Calculated properties

DD-r2SCANH with spin-orbit coupling gives CdZnIn₄Se₄S₄ (Pm) a calculated band-gap energy of 1.9 eV.

HSEsol gives Ag₁₆PbMg₇Ge₈Se₃₂ (P1) a calculated band-gap energy of 1.6 eV.

HSE06 gives CaO (P6₃/mmc) a calculated band-gap energy of 5.2 eV. When CaO (Fm-3m) is measured, the band gap is 6.9 eV (direct, from optical data).

HSE06 predicts that LiAl₆Sb₆Br (Pmn2₁) has a calculated band-gap energy of 1.8 eV.

HSE06 predicts that K₂HgAs₆O₁₅ (P3) has a calculated band-gap energy of 3.3 eV.

r²SCAN predicts that NaPt₈ (C2/m) has a calculated band-gap energy of 0.0 eV.

HSE06 predicts that MoO₃ (I4₁/a) has a calculated band-gap energy of 2.6 eV. Experimentally, MoO3 (orthorhombic layered, Pnma) has a band gap of 3.0 eV.

r2SCANh predicts that LuB3C3 (P-62m) has a calculated band-gap energy of 0.9 eV.

r²SCAN gives TmPt₄ (Imma) (remark: 4f levels left out) a calculated band-gap energy of 0.0 eV.

G0W0 with spin-orbit coupling predicts that CsAgZrSe₂S (Cmcm) has a calculated band-gap energy of 1.5 eV.

DD-r2SCANH with spin-orbit coupling predicts that RuInSi₂P₅ (P1) has a calculated band-gap energy of 1.5 eV.

r²SCAN predicts that Si2P3H (Cmc21) has a calculated band-gap energy of 1.6 eV.

HSE06 gives VO(AsO4) (P21/c) a calculated band-gap energy of 4.0 eV.

r²SCAN predicts that ThCoGeN (P4/nmm) has a calculated band-gap energy of 0.0 eV.

HSE06 predicts that YBi₂Mn₃O₁₁ (Pn-3) has a calculated band-gap energy of 0.0 eV.

HSE06 with spin-orbit coupling predicts that Li₂Cu₂SiTe₃Se (Pnma) has a calculated band-gap energy of 1.5 eV.